First-principles data

| formula | symmetry | case | theory | result | expt. |
|---|---|---|---|---|---|
| Cu5S2Cl3(10-1) surface | Cm | - | r2SCAN meta-GGA | surface formation energy 0.2 J/m2 | - |
| Pt2PdZn2O8 | C2/m | - | r2SCAN meta-GGA | theoretical density 8.42 g/cc; energy relative to the most stable decomposition products 102 meV/atom; cohesive energy (E_coh) 3.99 eV per atom | - |
| rock-salt PbTe | - | - | r2SCAN+rVV10 | bulk elastic modulus 45 GPa | bulk modulus 39.76 GPa (NaCl-type, 298 K, adiabatic) |
| ZnCuSe2 | R3m | - | r2SCAN meta-GGA | theoretical density 5.57 g/cc; energy relative to the most stable decomposition products 32 meV/atom; cohesive energy (E_coh) 3.10 eV per atom; total density of states (TDOS) at EF 0.48 per eV per atom | - |
| In2P12N21 | C2/m | - | r2SCAN meta-GGA | theoretical density 3.37 g/cc; energy relative to the most stable decomposition products -4 meV/atom; cohesive energy (E_coh) 4.63 eV per atom | - |
| LiNiF3 | R-3c | - | r2SCAN meta-GGA | formation energy -2.6 eV per atom | - |
| Cs2Au | Pbcn | wavelength: 1550, thickness: 10 | r2SCAN meta-GGA | ΔR between polarizations at 1550 nm 4 points | - |
| GaInTl2Te4 | P4/nbm | - | AMSET without the carriers' screening of phonons (r2SCAN's bands fitted to HSE06's, with spin-orbit coupling) | electron mobility at 600 K (AMSET) 21 cm²/Vs; n-type PF_max at 600 K calculated with AMSET 18.5 μW/(cm K²); Seebeck coefficient calculated with AMSET at 600 K and an electron concentration of 10¹⁹ cm⁻³ -411 uV/K; maximum n-type thermoelectric figure of merit at 600 K for an assumed κL 0.70; electron drift mobility along the second-best axis at T = 600 K from AMSET 19 cm²/Vs; inverse electron lifetime due to polar phonons in the impurity-free crystal at 600 K 196.1 per ps | - |
| V2TiO6 | P21 | - | r2SCAN+U | formation energy -2.7 eV per atom | - |
| Ba2HgB2O6(101) surface | Pnnm | - | r2SCAN meta-GGA | surface formation energy 0.3 J/m2 | - |
| W2ScB6 | R-3m | - | r2SCAN, with independent particles | k_film(193 nm) 1.88; 193 nm refractive index (RI) of the film 2.14; thickness needed to block 193 nm light to OD 3 56 nm | - |
| Ir4VNb2TaGe4 | Pm | - | r2SCAN meta-GGA | mean atomic volume 15 Å³/atom | - |
| WSnBa2O6 | R-3 | - | HSE06 with spin-orbit coupling where it matters, averaged at 300 K, over all directions | average hole effective mass (HSE06) 0.38 m₀ | - |
| CoNa9Ge6O18 | R3 | no spin | r2SCAN+rVV10 | theoretical density 3.95 g/cc; cohesive energy (E_coh) 4.53 eV per atom | - |
| CaLi2H4 | Pnma | - | r2SCAN meta-GGA | mean atomic volume 10 Å³/atom | - |
| TaMn2 | Fd-3m | - | r2SCAN meta-GGA | chroma C* 0.0; CIELAB lightness 81; a* (CIE 1976 L*a*b*) 0.00; b* (yellowness/blueness) 0.0; lowest of the three principal plasma energies 2.35 eV; middle principal plasma frequency normalised by the highest 0.84 | - |
| TaBO4 | I41/amd | temperature: 300, mass of: Ta, mass: 92.9 | Boltzmann equation in the hybrid HSE06, with Ta's mass set to 92.9 | wave-like tunneling fraction of κL at 300 K from the HSE06 Boltzmann transport equation with one element's atomic mass altered 0.98 %; relative contribution of four-phonon processes to the scattering of heat-carrying modes at 300 K, from the HSE06 Boltzmann transport equation with the atomic mass of one element modified 2.2 %; phonon mean free path at 50% cumulative lattice thermal conductivity at 300 K (BTE, HSE06, one element's mass changed) 140.6 nm; a-axis lattice thermal conductivity at 300 K (BTE, HSE06, atomic mass of one element modified) 45.08 W/mK; HSE06 phonon thermal conductivity in the b direction at 300 K from Boltzmann transport theory with one element's mass artificially altered 45.08 W/mK; κph parallel to c at 300 K from the Peierls–Boltzmann equation at the HSE06 level, with one element assigned a different mass 59.30 W/mK | - |
| TlGe2Te3 | Imm2 | (010) surface | r2SCAN meta-GGA | electron work function 5.0 eV | - |
| Ga12BaO19 | P63mc | - | HSE06 hybrid DFT | calculated energy band gap 4.1 eV | - |
| HfPbCl6 | P42/m | - | r2SCAN+rVV10 | mean atomic volume 28 Å³/atom | - |
| SC16 GaAs | Pa-3 | - | r2SCAN+rVV10 | mean atomic volume 21 Å³/atom | GaAs (F-43m): volume 22.59 Å³/atom (diffraction) |
| CuAgAsP3 | P-1 | - | r2SCAN+rVV10 | theoretical density 5.26 g/cc; cohesive energy (E_coh) 3.57 eV per atom | - |
| Ga3O3N(10-11) surface | P63/m | - | r2SCAN meta-GGA | surface formation energy 1.3 J/m2 | - |
| HgSr2As2 | Cmc21 | - | r2SCAN+rVV10 | κL along a at 300 K (BTE, r2SCAN) 1.55 W/mK; phonon thermal conductivity along b at 300 K from r²SCAN Boltzmann transport calculations 0.82 W/mK; κL along c at 300 K (r2SCAN-BTE) 1.14 W/mK; cutoff MFP giving half of the total lattice thermal conductivity at 300 K by the BTE with the r2SCAN meta-GGA 29.9 nm; κL (avg., isotopically pure, 300 K, r2SCAN-BTE) 1.17 W/mK; relative weight of four-phonon processes in the scattering of heat-conducting phonons at 300 K (r2SCAN Boltzmann transport) 8.4 % | - |